Calculated properties

Crystal & Symmetry & Theory & Result & observed \\
\hline
CsBF4 & Pnma & GGA-PBEsol & volume 17.8 Å³ per atom & volume = 18.14 Å³/atom (diffraction) \\
CsAsF6 & R-3m & r2SCAN+rVV10 & calculated band gap 6.61 eV & - \\
Li3SbSe4 & P-43m & r²SCAN & electronic permittivity by r2SCAN 3.24 & - \\
CsCrO3F & Cc & r²SCAN & electronic permittivity by r2SCAN 2.53 & - \\